- Bi-I, +1.5% [1-100] uniaxial strain: PBEsol lowest optical-branch frequency at the BZ center (negative for an imaginary mode) 58.91 cm⁻¹
- orthorhombic CuAgGa4As2Te4 (C222): PET-OMat-S (machine-learned potential) compression modulus 48 GPa
- hexagonal Ti4ZnC2Sb (P-6m2): PET-OMat-S (machine-learned potential) (remark: without LO-TO splitting) highest optical phonon frequency at Γ 608 cm⁻¹
- CaCd2Sb2 (P-3m1), at 2 GPa: r2SCAN lattice constant a 4.625 Å, c-axis lattice parameter 7.495 Å, mass density 6.080 g/cm3, nearest-neighbor distance averaged over all atoms 2.925 Å, shortest Cd nearest-neighbour distance 2.856 Å, longest Cd bond length in the first coordination shell 3.302 Å; vs measured: CaCd2Sb2 (P-3m1) at ambient pressure: a = 4.649, c = 7.597 Å (diffraction)
- cubic MnNi3S4 (P-43m), (110)-plane biaxial strain: -0.75%: PET-OMat-S (machine-learned potential) volume per atom 17 Å³ per atom
- trigonal Sn3S5Te (P31m): HSE06 calculated minimum direct band gap 1.862 eV
- orthorhombic Ba4Se2STe (Pmmm): PBEsol volume per atom 36 Å³ per atom
- kesterite-type Cu2ZnSnS4, +2.4% biaxial strain in (001), no Poisson relaxation: revPBE0 calculated minimum direct band gap 1.869 eV
- cubic WTa (Fd-3m): r2SCAN mass density 18.07 g/cm3, nearest-neighbor distance averaged over all atoms 2.792 Å, lattice constant a 6.448 Å, average Ta-site bond length (8 nearest neighbors) 2.792 Å
- rock-salt MgO, (110)-plane biaxial strain: +3.6%: PBEsol elastic strain energy 25.44 meV atom⁻¹, average in-plane normal stress (+ tensile, − compressive) 12.01 GPa
- C16 Zr2Ni (I4/mcm), +2.25% [110] uniaxial strain: PET-OMat-S (machine-learned potential) elastic strain energy 0.476 meV atom⁻¹, uniaxial tensile stress (negative in compression) 0.390 GPa
- orthorhombic BaSrCu3O5 (Amm2): PBEsol volume per atom 14 Å³ per atom
- triclinic AlClBr2 (P1): rVV10 (remark: doubtful: it relaxed to a cell whose proportions differ from the given one's by over 8%; without LO-TO splitting) highest optical phonon frequency at Γ 378 cm⁻¹
- V4IrAu (P4/mmm): r2SCAN heat of formation -0.2 eV per atom
- Ba2RuZnO6 (Fm-3m), -2% uniaxial strain along [111]: HSE06 (remark: not the ground state) net magnetization 0.2 μB per atom
- WIr4Al3 (P4/mmm), on the lattice of WCu4Al3: HSE12+SOC (remark: doubtful: it relaxed to a cell whose proportions differ from the given one's by over 8%) calculated energy gap 0.0 eV
- orthorhombic InGa2AlAs4 (Amm2): r2SCAN mass density 4.990 g/cm3, nearest-neighbor distance averaged over all atoms 2.477 Å, lattice constant a 4.086 Å, unit-cell parameter b 8.171 Å, c-axis lattice parameter 11.58 Å, average distance from As to its 4 nearest neighbors 2.505 Å
- monoclinic AlIn3S6 (Cm): WC (remark: doubtful: it includes the strain energy of another functional's geometry) heat of formation -0.7 eV per atom
- trigonal Ga4N3Sb (P3m1): GFN1-xTB (tight binding) volume per atom 16 Å³ per atom
- CuPt-ordered GaAlAs2, (0001)-plane biaxial strain: -0.75%: PBEsol on HSE06 bands with spin–orbit coupling directionally averaged electron mobility at 300 K 2985 cm² V⁻¹ s⁻¹, average electron mobility μe parallel to the strain plane at 300 K 3258 cm² V⁻¹ s⁻¹, mobility of electrons along the normal to the strained plane at T = 300 K 2438 cm² V⁻¹ s⁻¹, hole mobility μh at 300 K (averaged over directions) 360.0 cm² V⁻¹ s⁻¹, mean in-plane hole mobility at 300 K (plane of strain) 464.1 cm² V⁻¹ s⁻¹, hole drift mobility perpendicular to the plane of strain (T = 300 K) 151.8 cm² V⁻¹ s⁻¹
- Cd4SeTe3 (P3m1): PBEsol volume per atom 33 Å³ per atom
- cubic Nb3Ru (Fm-3m): SCAN+rVV10 volume per atom 16 Å³ per atom
- cubic Hg4TeS3 (P-43m): PBEsol polycrystalline transverse sound velocity 1.339 km s⁻¹, θD^el 148.8 K
- trigonal Hg2SeTe (P3m1), 0.5 GPa: r2SCAN lattice constant a 4.492 Å, c-axis lattice parameter 22.08 Å, mass density 7.846 g/cm3, nearest-neighbor distance averaged over all atoms 2.733 Å, average Hg-site bond length (4 nearest neighbors) 2.756 Å
- tetragonal NbVC (I-42d): PET-MAD-S 1.6 (machine-learned potential) volume per atom 13 Å³ per atom
- spinel CdIn2O4 (Fd-3m), +1.2% biaxial strain in the (111) plane: HSE06 lowest optical-branch frequency at the BZ center (negative for an imaginary mode) 89.33 cm⁻¹
- tetragonal NbPdSi (I4mm): PBEsol θD^el 362.8 K
- Mg2STe (P3m1): PBEsol (remark: without LO-TO splitting) highest optical phonon frequency at Γ 361 cm⁻¹
- Fr2CdH4 (I4/mmm), on the lattice of Fr2MgH4: WC calculated energy gap 1.4 eV
- orthorhombic RuCoAl (Cmcm), (001)-plane biaxial strain: +1.6%: optB88-vdW net magnetization 0.7 μB per atom
- Heusler Co2MnGa (Fm-3m), +2% biaxial strain in (111), no Poisson relaxation: HSE06 net magnetization 1.9 μB per atom; vs measured: unstrained Co2MnGa (cubic Heusler, Fm-3m): saturation moment per atom 1 μB
- orthorhombic V2Al (Cmcm), 9 GPa: PBEsol (remark: without LO-TO splitting) highest optical phonon frequency at Γ 422 cm⁻¹